First-principles data

At the r²SCAN level, Sr₄BiTaV₆O₂₂ (space group #1) shows a computed band gap of 0.3 eV.
In the lab, Ba2BiTaO6 (R-3) shows a band gap of 3.2 eV (film, 40 nm, optical absorption). At the HSE level, Ba₂BiTaO₆ (space group #12) shows a computed band gap of 3.5 eV.
Experimentally, LiSrAl3N4 (P-1) has an optical gap of 4.7 eV. According to DD-RSH-CAM with spin-orbit coupling, strontium lithium nitridoaluminate (LiSrAl₃N₄) (space group #2) has a computed band gap of 4.9 eV.
According to r²SCAN, CaRh₂O₄ (space group #62) has a computed band gap of 1.2 eV.
At the r²SCAN level, TcAg₈Ge₇Si₈P₂₄ (space group #8) shows a computed band gap of 0.0 eV.
According to r²SCAN, LiRh₂Al (space group #225) has a computed band gap of 0.0 eV.
At the HSE level, Pb₄GeTe₅ (space group #166) shows a computed band gap of 1.0 eV.
At the HSE level, Y2(CN2)3 (space group R-3c) shows a computed band gap of 5.2 eV.
At the r²SCAN+rVV10 level, Ag₂₄OsP₇Te₃₂ (space group #1) shows a computed band gap of 0.2 eV.
According to r²SCAN+U, Rb16CoFe15F48 (space group Fmmm) has a computed band gap of 2.5 eV.
At the HSE level, InZr₄N₃ (space group #194) shows a computed band gap of 0.0 eV.
In experiments on Li2CO3 (C2/c), the optical gap is 7.5 eV (roughly, between 7.1 and 7.6 eV by the onset's assumed shape, at 295 K, by reflection electron energy loss spectroscopy). According to GW (G₀W₀@r²SCAN), zabuyelite (Li2CO3) (space group C2/c) has a computed band gap of 9.6 eV.
According to r²SCAN, LiGe₃P₃ (space group #26) has a computed band gap of 1.1 eV.
At the r²SCAN level, Co₂Si₃ (space group #185) (spin-paired calculation) shows a computed band gap of 0.0 eV.
At the HSE level, ZrNbO₄F (space group #17) shows a computed band gap of 4.7 eV.
According to r²SCAN, Zr₄NbGa₃ (space group #140) has a computed band gap of 0.0 eV.
At the HSEsol level, HgZn₇Sn₈As₁₆ (space group #82) shows a computed band gap of 0.6 eV.
At the HSE level, Fe₈Ga₇BTe₈O₄₈ (space group #143) shows a computed band gap of 3.3 eV.
At the DD-r²SCANH level, Li₃HoP₂ (space group #164) (remark: 4f levels left out) shows a computed band gap of 0.9 eV.
At the HSE level, Ca₄RhZr₄Ge₇O₂₈ (space group #1) shows a computed band gap of 2.5 eV.
According to HSE, PbCuF₆ (space group #2) has a computed band gap of 2.8 eV.
At the HSE level, BiIn₂S₄ (space group #74) shows a computed band gap of 0.0 eV.
According to r²SCAN, V2PdC (space group P63/mmc) has a computed band gap of 0.0 eV.
At the r²SCAN level, Sc₁₁Ga₂₀TcO₄₈ (space group #22) (spin-paired calculation) shows a computed band gap of 1.9 eV.
At the HSE level, ordered Ge₀.₁Si₂.₉N₄ (space group #6) shows a computed band gap of 5.7 eV.
According to HSE06+D3, InAl₂P₃ (space group #9) has a computed band gap of 2.3 eV.
According to r²SCAN+rVV10, Cd₈Zn₂₃PdTe₃₂ (space group #111) has a computed band gap of 0.2 eV.
At the HSE level, NaYI₄ (space group #10) shows a computed band gap of 3.4 eV.
According to DD-RSH-CAM with spin-orbit coupling, Cs2MgTe2 (space group Ibam) has a computed band gap of 4.0 eV.
According to HSE, HfAl4C4 (space group P-3m1) has a computed band gap of 0.0 eV.
At the HSE level, monoclinic Mo₉O₂₆ (space group #13) shows a computed band gap of 0.1 eV.
According to HSE, monazite holmium phosphate (remark: 4f levels left out) has a computed band gap of 7.9 eV.